DFT results

Au4SnGeSb2 (space group Imma), Imma order with 62% unlike pairs by HSE06 hybrid DFT (remark: doubtful: it includes the strain energy of another functional's geometry) → energy of formation 0.1 eV/atom
Cs2SiH6 (space group Fm-3m) by DFT-LDA (remark: without LO-TO splitting) → top optical phonon 1745 cm-1
AuCu8 (space group I4/mmm) by r2SCAN+SOC → density of states within about 0.2 eV of the Fermi level 0.282 states/eV per atom
Y2Pt4CdGa (space group P-3m1) by PET-OMat-S (machine-learned potential) → elastic constant C44 38.85 GPa, Poisson's ratio (Hill average) 0.365, longitudinal speed of sound in a polycrystal 3.728 km/s, transverse speed of sound in a polycrystal 1.718 km/s, elastic Debye temperature 213.1 K
Y2ScBN4 (space group I-4m2) by r2SCAN meta-GGA → density 4.824 g/cm³, mean distance to the nearest neighbour 1.898 Å, lattice constant a 4.896 Å, lattice constant c 8.317 Å, mean distance from the B site to its 2 nearest neighbours 1.527 Å
C2H6IAs (space group Pbca), lattice parameters set to C2H6ISb values by DD-PBE0+SOC → calculated band gap 5.1 eV
B8 AlAs by mBEEF → density of states within about 0.2 eV of the Fermi level 0.133 states/eV per atom
TiTe3 (space group P4/mmm) by PBEsol+SOC → net moment 0.5 μB/atom
Ruddlesden-Popper Sr2SnO4 (space group I4/mmm) by DD-RSH-CAM → calculated band gap 5.9 eV; vs experiment: Sr2SnO4 (Cmce): optical gap 4.6 eV (roughly, at an unstated temperature, by optical absorption)
K2ZrPoO6 (space group P4/mmm), P4/mmm ordered phase, 67% dissimilar pairs by RPA@r2SCAN → energy relative to the Fm-3m order 46.11 meV/atom
Cu2ZrTe3 (space group P2_1/m) by DFT-LDA (remark: doubtful: it includes the strain energy of another functional's geometry) → energy of formation -0.5 eV/atom
MgAg2Cd (space group P4/mmm) by HSE06 hybrid DFT (remark: doubtful) → mean Fermi velocity 12.65 10⁵ m/s
C8H12S4 (space group P-1) by HSE06+D3 → volume 11 Å³/atom
VSi2C3 (space group Cmc2_1), lattice parameters set to MoSi2C3 values by DFT (PBEsol) → calculated band gap 0.0 eV
NiZnAs (space group Pmn2_1) by PET-OMat-S (machine-learned potential) (remark: without LO-TO splitting) → top optical phonon 242 cm-1
CdHgSSe (space group P3m1), biaxial ε_∥ = -2.4%, (0001) plane by AM05 → lowest optical phonon at the zone centre (negative if imaginary) 30.79 cm⁻¹
BaCuSi2 (space group Cmcm) by DFT (PBEsol) (remark: without LO-TO splitting) → top optical phonon 348 cm-1
Ti9Cd3CN2 (space group P-3m1) by DFT (PBEsol) → density of states within about 0.4 eV of the Fermi level 0.738 states/eV per atom
In4GaB2P7 (space group Imm2), lattice parameters set to In4GaB2As7 values by HSE06 hybrid DFT → calculated band gap 1.0 eV
KTlInF7 (space group Immm), Imm2 order with 100% unlike pairs by HSE06 hybrid DFT → density 5.103 g/cm³, mean distance to the nearest neighbour 2.219 Å, lattice constant a 6.800 Å, lattice constant b 8.496 Å, lattice constant c 11.07 Å
Ni7Ge (space group Fm-3m) by rVV10 (remark: doubtful: it includes the strain energy of another functional's geometry) → energy of formation -0.1 eV/atom
AuTlBr4 (space group C2/m) by r2SCAN+rVV10 → energy of formation -0.7 eV/atom
β-Y2NCl3 (space group C2/m), -1.2% uniaxial strain along [010] by r2SCAN meta-GGA → lattice constant a 15.88 Å, lattice constant b 3.780 Å, lattice constant c 10.57 Å, density 3.618 g/cm³, mean distance to the nearest neighbour 2.499 Å, shortest distance from N to its first shell of neighbours 2.235 Å
C4Cl3CoO4Sn (space group R3) by r2SCAN+rVV10 → volume 19 Å³/atom
C8O4Se2 (space group Pnnm), P = 2 GPa by r2SCAN+D3(BJ) → calculated smallest direct gap 1.256 eV
NdScSb (space group I4/mmm) by r2SCAN meta-GGA → density of states within about 0.2 eV of the Fermi level 1.132 states/eV per atom, spin polarisation near the Fermi level 81.81 %, largest spin moment on one atom 3.221 μB
H4CuO2Cl2 (space group Pmna), at 7.5 GPa by rev-vdW-DF2 → net moment 0.1 μB/atom
YZn2AlGa (space group P4/nmm) by DFT (PBEsol) → volume 18 Å³/atom
Sc2Cu2Al2InSn (space group Cmmm), biaxial ε_∥ = +0.75%, (100) plane by r2SCAN meta-GGA → volume 18 Å³/atom
B1 YC by HISS+SOC → calculated band gap 0.0 eV
Cs2NiH5 (space group P4/mmm) by r2SCAN meta-GGA → energy of formation -0.2 eV/atom
LaTiNi (space group Pnma) by r2SCAN meta-GGA → density 6.610 g/cm³, mean distance to the nearest neighbour 2.456 Å, lattice constant a 7.485 Å, lattice constant b 4.561 Å, lattice constant c 7.227 Å, mean distance from the La site to its first shell of neighbours 2.674 Å